Q: What does PBEsol+U give for NiSc2SiO6 (space group R-3)?
A: The magnetic moment is 0.20 μB/atom.

Task: estimate the BEEF-vdW result for L12 CrPt3 (space group Pm-3m) (remark: doubtful).
Answer: mean Fermi velocity 2.752 10⁵ m/s

Task: estimate the HSE06 result for Cu2GeS3 (space group Imm2).
Answer: volume 18.6 Å³/atom

Task: estimate the HSE12 result for KOsF6 (space group R-3m).
Answer: elastic Debye temperature 128.6 K

In experiments on unstrained SiO2 (P42/mnm), the optical gap is 8.75 eV (single crystal, 290 K, optical absorption threshold).
Q: What does r²SCAN+D4 give for alpha-quartz SiO2 (-2% biaxial strain in the (0001) plane)?
A: The calculated smallest direct gap is 6.987 eV.

Task: estimate the RPA@r²SCAN result for AgPbIrH6 (space group P3m1).
Answer: formation energy 0.16 eV/atom

Task: estimate the PBEsol result for Hf5Ni (space group P4/mmm) (on the lattice of Hf5Pd).
Answer: density of states within about 0.2 eV of the Fermi level 1.042 states/eV per atom

Q: What does evGW@r²SCAN give for BaSr3S4 (space group P4/mmm)?
A: The calculated band gap is 4.52 eV.

Q: What does HISS give for TiRh5 (space group Cmmm) (-2% uniaxial strain along [001])?
A: The volume is 13.5 Å³/atom.

Q: What does PET-MAD-S 1.6 (machine-learned potential) give for Ca2LaAgF8 (space group I4/mmm)?
A: The volume is 14.6 Å³/atom.

Q: What does r2SCAN give for MgNi2B2 (space group I4/mmm)?
A: The resistivity times mean free path, ρλ (along c) is 7.387 10⁻¹⁶ Ω m².

Q: What does AM05 give for BaSr2CaPt (space group P4/mmm)?
A: The lowest optical phonon at the zone centre (negative if imaginary) is 36.63 cm⁻¹.

Q: What does MS2 give for Ti3RuRh2 (space group P4/mmm) (remark: doubtful: it includes the strain energy of another functional's geometry)?
A: The formation energy is -0.76 eV/atom.

Q: What does HSE06 give for Rb2HgSe (space group Fm-3m) (on the lattice of Cs2HgSe)?
A: The calculated band gap is 2.45 eV.

Task: estimate the HISS result for Rb2KCu3Cl6 (space group C2/m) (remark: doubtful: it includes the strain energy of another functional's geometry).
Answer: energy of mixing from KCuCl2 and RbCuCl2 in the R-3m structure 0.379 meV/atom

Task: estimate the r²SCAN+rVV10 result for Rb2PdCuF6 (space group Fm-3m).
Answer: spin polarisation near the Fermi level 99.88 % and largest spin moment on one atom 1.286 μB